First-principles data

DD-r2SCANH with spin-orbit coupling run on gallium monoxide (space group #139) finished: computed E_gap = 3.76 eV
r2SCAN run on LiAgIn2Te4 (space group #82) finished: computed E_gap = 1.26 eV
HSE06 run on CoSbTe (space group #198) finished: computed E_gap = 0.85 eV
r2SCAN run on Sr2Al2TiGeO6(BO3)2 (space group R-3) finished: computed E_gap = 3.04 eV
r2SCAN+rVV10 run on Pd2Bi3 (space group #139) finished: computed E_gap = 0.00 eV
HSEsol run on Se3S (space group P3121) finished: computed E_gap = 2.06 eV
HSE06 run on Sc2(CH2O2N)(OCN)(OH)3F (space group #1) finished: computed E_gap = 6.25 eV
G0W0 from HSE06 with spin-orbit coupling run on Ra2HfO4 (space group #139), start: HSE06 finished: computed E_gap = 5.63 eV
HSEsol run on Ba2AgBi (space group Fm-3m) finished: computed E_gap = 0.26 eV
r2SCANh run on Na2Zn4W4SiO16F6 (space group #2) finished: computed E_gap = 4.41 eV
HSE06 run on lanthanum scandate (space group #161) finished: computed E_gap = 5.87 eV; vs observed: LaScO3 (Pnma): band gap = 6.0 eV (onset of optical conductivity)
HSE06 run on YbIr4Ge2P10 (space group #12) finished: computed E_gap = 0.10 eV
r2SCAN run on Mo2O3N (space group #4) finished: computed E_gap = 0.00 eV
HSE06 run on chalcopyrite copper aluminum sulfide finished: computed E_gap = 3.16 eV; vs observed: band gap = 3.5 eV (optical absorption and thermoreflectance)
TASK run on GeP (space group R3m) finished: computed E_gap = 0.80 eV; vs observed: GeP (C2/m): band gap = 0.9 eV
DD-r2SCANH with spin-orbit coupling run on ZnAl2SiN4 (space group I-42m) finished: computed E_gap = 5.40 eV